## Cl [I-43m]
PET-OMat-S+D3(BJ) (machine-learned potential) results
V/N: 45.8 Å³ per atom
experiment: Cl (Cmce): volume = 29.12 Å³/atom (160 K, diffraction)

## NiPtAgCuTi4 [Pmm2]
SOGGA results
V/N: 14.4 Å³ per atom

## AgGa3AsPSe2 [P2], Pmm2 ordering
r2SCAN meta-GGA results
V/N: 23.1 Å³ per atom

## Zr2Ga3 [Cmcm]
DFT (PBEsol) results
V/N: 17.9 Å³ per atom
experiment: Zr2Ga3 (Fdd2): volume = 17.85 Å³/atom (diffraction)

## TaNbWMo [P4/nmm]
DFT (PBEsol) results
V/N: 16.4 Å³ per atom

## In5AlP3Sb3 [Amm2], +1.6% uniaxial strain along [010]
r2SCAN meta-GGA results
V/N: 24.5 Å³ per atom

## La2FeScSe6 [Fm-3m], at 1 GPa
DFT (PBEsol) results
V/N: 22.5 Å³ per atom

## Ta2NbMo5 [I4/mmm]
PET-MAD-S 1.6 (machine-learned potential) results
V/N: 16.5 Å³ per atom

## A15 W, +2% [111] uniaxial strain
DFT (PBEsol) results
V/N: 16.0 Å³ per atom
experiment: unstrained W (Pm-3n): volume = 16.42 Å³/atom (diffraction)

## MgCdSeTe [R3m], biaxial ε∥ = -2%, (10-10) plane
PET-MAD-S 1.6 (machine-learned potential) results
V/N: 30.2 Å³ per atom

## C6H8N2O3 [C2/c]
r2SCAN+rVV10 results
V/N: 8.6 Å³ per atom
experiment: volume = 9.15 Å³/atom (120 K, diffraction)

## Au3Cu [Pmmn]
r2SCAN meta-GGA results
V/N: 16.2 Å³ per atom
experiment: Au3Cu (Pm-3m): volume = 17.07 Å³/atom (diffraction)

## Cu2Bi2HfO4SeS [Cmcm]
MACE-MPA-0 (machine-learned potential) results
V/N: 15.0 Å³ per atom

## Cu3ZnAl2 [Imma]
PET-MAD-S 1.6 (machine-learned potential) results
V/N: 12.7 Å³ per atom

## LiVPO5 [C2/m]
DFT (PBEsol) results
V/N: 13.3 Å³ per atom

## CuNbO3 [C2/m], +0.5% [001] uniaxial strain
r2SCAN meta-GGA results
V/N: 13.8 Å³ per atom
experiment: unstrained CuNbO3 (C2/m): volume = 13.54 Å³/atom (diffraction)